Calculated properties

hexagonal IrMg4PtSi2 (P-6m2), with the lattice vectors of Mg4IrPtAl2 | LDA | theoretical band gap Eg 0.00 eV
tetragonal AlNbW (I4mm) | SOGGA | theoretical band gap Eg 0.00 eV
orthorhombic tridymite (silica) (C2221), -0.8% uniaxial strain parallel to [100] | GGA-PBEsol | theoretical band gap Eg 5.61 eV [expt.: unstrained SiO2 (phase not stated): band gap = 9.0 eV (indirect)]
Ag2CdSiSe2Te2 (Fmm2) | OFR2 | theoretical band gap Eg 0.25 eV
orthorhombic Cr2Mn (Cmcm), +0.8% biaxial strain parallel to (010) | r²SCAN+rVV10 | theoretical band gap Eg 0.00 eV
rhombohedral BiSnTe3 (R-3) | SCAN+rVV10 | theoretical band gap Eg 0.15 eV
gamma-silicon nitride, +3% uniaxial strain parallel to [111] | HSE | theoretical band gap Eg 4.46 eV [expt.: unstrained Si3N4 (cubic spinel, Fd-3m): band gap = 4.8 eV (powder, soft X-ray absorption and emission spectroscopy)]
Sr4CdO5 (I4/mmm) | MGGAC | theoretical band gap Eg 2.58 eV
tetragonal Ni6WZn (P4/mmm), +1% biaxial strain parallel to (001) | HSE | theoretical band gap Eg 0.00 eV
Hf2RuAu (Fm-3m) | HSE | theoretical band gap Eg 0.00 eV
orthorhombic ordered W0.5Mo0.5S2 (Amm2) | HSE06+D3(BJ) | theoretical band gap Eg 1.36 eV [expt.: W0.5Mo0.5S2 (alloy, P63/mmc): band gap = 1.4 eV (photoluminescence at ambient conditions)]
trigonal ordered In0.5Ga0.5Se (P3m1), at 2 GPa | r²SCAN+D3(BJ) | theoretical band gap Eg 0.91 eV
orthorhombic AsHfP2Ta2 (Amm2) | HSE | theoretical band gap Eg 0.00 eV
tetragonal Al3PSb2 (I-4m2), -3% biaxial strain parallel to (001) | LDA | theoretical band gap Eg 0.71 eV
triclinic Li3NaO6Sn2 (P1) | HSE | theoretical band gap Eg 4.02 eV
ReO3-type calcium hexafluorozirconate | HSE | theoretical band gap Eg 9.32 eV
MgSeO4 (Cmcm), on the lattice of MgMoO4 | HSE | theoretical band gap Eg 4.93 eV
Al5P3Se3 (Pmm2) | LDA | theoretical band gap Eg 0.76 eV
rhombohedral Al2Bi3In2P (R3m) | HISS | theoretical band gap Eg 0.00 eV
orthorhombic As3In4N (Amm2) | MS2 | theoretical band gap Eg 0.00 eV
tetragonal Cd2MgS3 (I-4m2) | GLLB-SC | theoretical band gap Eg 3.26 eV
tetragonal mercurous fluoride (HgF) (I4/mmm), at 2 GPa | HSE06+D3 (remark: doubtful: two programs disagree under rVV10) | theoretical band gap Eg 2.09 eV
CaAlSiO4F (C2/c) | DD-RSH-CAM+SOC | theoretical band gap Eg 9.77 eV
monoclinic BaBr6Ge2 (C2/m) | rSCAN | theoretical band gap Eg 2.57 eV